HSE06 run on BaCu2SiS4 (I-42m), keeping the SrCu2SiS4 lattice finished: theoretical minimum vertical band gap = 2.325 eV
PBE0 run on wurtzite BeO (P63mc), -0.75% biaxial strain in the (11-20) plane finished: theoretical minimum vertical band gap = 10.40 eV; vs observed: unstrained BeO (P63mc): band gap = 10.59 eV (ground-state structure, not zinc-blende)
HSE06 run on Ga3AlPAs3 (P3m1) finished: theoretical minimum vertical band gap = 1.630 eV
DD-PBE0 run on KSrHgBi (F-43m) finished: theoretical minimum vertical band gap = 0.906 eV
r²SCAN run on YZn2SbO6 (R3) finished: theoretical minimum vertical band gap = 3.100 eV
TPSSh run on KNaAg2Se2 (P-3m1) finished: theoretical minimum vertical band gap = 0.713 eV
HSE06 run on In3SbAs2 (I-4m2) finished: theoretical minimum vertical band gap = 0.182 eV
vdW-DF-cx run on MgInCl3 (Pm-3m) finished: theoretical minimum vertical band gap = 3.554 eV
HSE06 run on LaCoPoO6 (P312), biaxially strained by +3% in the (0001) plane finished: theoretical minimum vertical band gap = 2.896 eV
LAK run on chalcopyrite BeSnP2 finished: theoretical minimum vertical band gap = 1.748 eV
ωB97X run on Cs2La2ZnCdS6 (Amm2) finished: theoretical minimum vertical band gap = 8.502 eV
B3LYP run on Mg2BN2Cl (C2/c), on the lattice of Mg2BN2Br finished: theoretical minimum vertical band gap = 5.363 eV
DD-r2SCANH run on gamma-GaSe, -1% [1-100] uniaxial strain finished: theoretical minimum vertical band gap = 2.324 eV; vs observed: unstrained GaSe (R3m): band gap = 2.0 eV
HSE12s+SOC run on I2Br (C2), +3% strain along [010], no Poisson relaxation finished: theoretical minimum vertical band gap = 2.175 eV
PBEsol+D3(BJ) run on MgCdS2 (P-4m2), biaxially strained by -3.6% in the (001) plane finished: theoretical minimum vertical band gap = 2.195 eV
HSE06 run on SrLaAgSSe2 (Cmcm) finished: theoretical minimum vertical band gap = 2.750 eV
HLE17 run on MgZn2Se3 (Pmn21) finished: theoretical minimum vertical band gap = 2.610 eV
HSE06 run on In3Al2P2As3 (R3m), biaxially strained by -1% in the (0001) plane finished: theoretical minimum vertical band gap = 1.239 eV, energy difference ΔE with respect to the unstrained lattice = 2.351 meV per atom, half-trace of the in-plane stress tensor (compression negative) = -1.521 GPa
PBE0 run on YSc2InN4 (P4mm), biaxially strained by +2.25% in the (001) plane finished: theoretical minimum vertical band gap = 2.206 eV
PBEsol+D3(BJ) run on MgCd3S2Se2 (R3m), under 6 GPa pressure finished: theoretical minimum vertical band gap = 0.879 eV
PBEsol+D3(BJ) run on KCd2InSe4 (I-42m) finished: theoretical minimum vertical band gap = 0.542 eV
HSE06 run on FrK3Br4 (Cmmm), keeping the FrK3Cl4 lattice finished: theoretical minimum vertical band gap = 5.478 eV
r²SCAN run on BVO4 (I41/amd) finished: theoretical minimum vertical band gap = 1.373 eV
HSE06+D3(BJ) run on Hg2Te2Se3S (Cm), +0.75% biaxial strain in the (001) plane finished: theoretical minimum vertical band gap = 1.077 eV, energy difference ΔE with respect to the unstrained lattice = 1.050 meV per atom, half-trace of the in-plane stress tensor (compression negative) = 0.874 GPa
HSE12 run on MgCd3O4 (P-43m), +0.75% uniaxial strain along [110] finished: theoretical minimum vertical band gap = 2.247 eV, energy difference ΔE with respect to the unstrained lattice = 0.198 meV per atom, uniaxial stress σ (positive in tension) = 0.564 GPa
r2SCAN+rVV10 run on PdO2 (R-3m), on the lattice of NiO2 finished: theoretical minimum vertical band gap = 1.489 eV
WC run on LiTlZrF6 (P312), keeping the LiTlTiF6 lattice finished: theoretical minimum vertical band gap = 5.395 eV
WC run on Cd6Te5Se (Cm), +1.5% biaxial strain in the (010) plane finished: theoretical minimum vertical band gap = 0.252 eV
r²SCAN run on BiSb3Se4Te2 (Cm) finished: theoretical minimum vertical band gap = 0.500 eV
LDA run on Al2PAs (Pmc21), +1.5% [100] uniaxial strain finished: theoretical minimum vertical band gap = 1.501 eV
ωB97X run on Pb6CdSe7 (I4/mmm), biaxially strained by -1% in the (110) plane (remark: doubtful: the k-mesh, or the interpolation on it, may be too coarse) finished: theoretical minimum vertical band gap = 7.539 eV
r2SCANh run on Pb2Sn2HgTe5 (Cm) finished: theoretical minimum vertical band gap = 0.900 eV